DFT results

At the PBEsol level, BeMgSn₂P₄ (I4̄2m, No. 121) (keeping the BeMgSn₂As₄ lattice) shows a theoretical lowest direct bandgap of 0.415 eV.

According to Stillinger-Weber (force field), Zn4SeTe3 (Pmm2) has a G_VRH of 25.73 GPa, a VRH Young's modulus of 68.04 GPa, a ν_H of 0.322, a longitudinal wave velocity of the polycrystalline aggregate of 4.193 km/s, a polycrystalline shear wave velocity of 2.148 km/s and a Debye temperature from elastic wave velocities of 239.0 K.

At the PBEsol level, RbN₃ (rubidium azide) (P4/mmm, No. 123) shows an average volume per atom of 19.2 Å3/atom.

According to r2SCAN+rVV10, TiWSe2Te2 (P-6m2) (on the lattice of NbWSe2Te2) has an average nearest-neighbor distance ⟨d_NN⟩ of 2.650 angstrom and a ⟨d_NN⟩ (Ti site, 6-fold coordination) of 2.734 angstrom.

At the PBEsol level, Ga₂AsBi (I4̄2d, No. 122) shows a K_0 of 53 GPa.

According to HSE06, Sc₂RuPd (P4/mmm, No. 123) has an elastic modulus C33 of 230.9 GPa, an elastic modulus C44 of 54.03 GPa, a ν_H of 0.292, a longitudinal wave velocity of the polycrystalline aggregate of 5.537 km/s, a polycrystalline shear wave velocity of 3.001 km/s and a Debye temperature from elastic wave velocities of 387.7 K.

At the PET-OMat-S (machine-learned potential) level, BePb₂S₃ (Immm, No. 71) shows a formation energy per atom of -0.38 eV atom⁻¹.

At the HSE06 level, LiSbS (C2/m, No. 12) (at 3 GPa) shows an average volume per atom of 21.0 Å3/atom.

At the HSE06 level, Hf2TiN (Cmmm) shows a formation energy per atom of -0.83 eV atom⁻¹.

According to mBEEF, Mg₃ZnSe₄ (R3̄m, No. 166) (at 7.5 GPa) has a theoretical lowest direct bandgap of 2.046 eV.

At the PBEsol level, Sc2GeSe (R-3m) (+3.38% shear strain between [0001] and [1-100]) (remark: without LO-TO splitting) shows a highest phonon wavenumber at q = 0 (without LO–TO splitting) of 269 cm-1.

At the PBEsol level, Mo₄Cu (I4/m, No. 87) shows a bulk resistivity × MFP, c direction of 7.197 10⁻¹⁶ Ω m², a ν_H of 0.374, a longitudinal wave velocity of the polycrystalline aggregate of 5.774 km/s, a polycrystalline shear wave velocity of 2.589 km/s and a Debye temperature from elastic wave velocities of 354.9 K.

At the HSE06 level, Sc2InAlN4 (P4mm) (+0.75% biaxial strain in the (001) plane) shows a strain perpendicular to the (001) plane of -0.567 %.

According to r2SCAN+SOC, Nb2W2CN3 (P3m1) has a formation energy per atom of -0.70 eV atom⁻¹.

According to DD-r2SCANH, chalcopyrite magnesium silicon diphosphide (+1% axial strain in the [110] direction) has a theoretical energy band gap of 2.18 eV. As measured, unstrained MgSiP2 (chalcopyrite, I-42d) has a band gap of 2.34 eV (UV-vis-NIR transmittance).

At the HSE06 level, TiMo₄Al₃ (I4/mmm, No. 139) shows a formation energy per atom of -0.12 eV atom⁻¹.

According to PBEsol on HSE06 bands with spin–orbit coupling, YRhTe (F-43m) has a direction-averaged μ_e at 300 K of 728.7 cm2/V·s and a hole mobility at 300 K averaged over x, y and z of 845.0 cm2/V·s.

According to HSE06, Hg4Zn2S3Se3 (P3m1) (-1.5% biaxial strain in the (0001) plane) has an average volume per atom of 25.1 Å3/atom.

According to PBEsol, VRuPdAu (Pmmm, No. 47) has an average volume per atom of 14.3 Å3/atom.

According to HSE06, Li₂GaAlSe₂S₂ (C2, No. 5) has a ρ of 3.253 g/cm^3, an average nearest-neighbor distance ⟨d_NN⟩ of 2.345 angstrom, a lattice constant a of 12.93 angstrom, a lattice parameter b of 5.382 angstrom, a c-axis lattice parameter of 5.359 angstrom and a β angle of the conventional unit cell of 114.4 °.

According to r2SCAN, hcp Pb (P63/mmc) (started as C2/m) has a K_0 of 45 GPa. Measurements on Pb (P63/mmc) find a bulk modulus of 46.63 GPa (hcp, high-pressure phase, extrapolated to zero pressure, diamond anvil XRD).

According to PET-MAD-S 1.6+D3(BJ) (machine-learned potential), InGaAl2N4 (C2/m) (at 5 GPa) has an average volume per atom of 9.3 Å3/atom.

At the optB88-vdW level, Si₇C (P4̄m2, No. 115) (ε_biax = -0.5% in the (001) plane) shows an average volume per atom of 17.9 Å3/atom.

At the LDA level, Sr₂PdPtGe₆ (Amm2, No. 38) shows an electronic DOS in a window of about ±0.2 eV centered on the Fermi energy of 0.330 states/eV per atom.